Calculated properties

| crystal | symmetry | system | measured | functional | remark | result |
|---|---|---|---|---|---|---|
| hexagonal W2O3 | P63/mmc, no. 194 | - | - | HSE06+D3(BJ) | - | atomic volume 11 Å³/atom |
| tetragonal AgRh2Ge | P4/mmm, no. 123 | - | - | DFT (r2SCAN) | - | lowest zone-centre optic mode frequency (negative when imaginary) 49.87 cm-1 |
| tetragonal InTi2TaB | P4/mmm, no. 123 | - | - | r2SCAN+SOC | - | formation energy -0.3 eV atom⁻¹ |
| monoclinic Al2GaInP2Sb2 | P2, no. 3 | +2.4% biaxial strain parallel to (001), zero out-of-plane strain | - | PET-OMat-S (machine-learned potential) | - | lowest zone-centre optic mode frequency (negative when imaginary) 59.30 cm-1 |
| rock-salt LiCl | - | - | longitudinal speed of sound 5.256 km/s (rock salt, 295 K, Hill average of single-crystal constants, ultrasonic pulse), transverse speed of sound 3.058 km/s (298 K), Debye temperature 422 K | PET-OMAD-S (machine-learned potential) | - | longitudinal sound velocity vl (polycrystalline) 5.484 km/s; transverse wave speed cT in a polycrystalline solid 3.283 km/s; ΘD (elastic) 427.1 K |
| orthorhombic Sn3AgAu4 | Pmm2, no. 25 | uniaxial [001] strain of -1% | - | optB88-vdW | doubtful: it relaxed to a cell whose proportions differ from the given one's by over 8% | atomic volume 23 Å³/atom |
| tetragonal LiNaKAsS4 | I-4, no. 82 | - | - | DFT (PBEsol) | - | static dielectric constant κ 8 |
| HfCu4Zn | F-43m | - | - | hybrid DFT (HSE06) | without LO-TO splitting | highest phonon wavenumber at q = 0 (without LO–TO splitting) 337 cm-1 |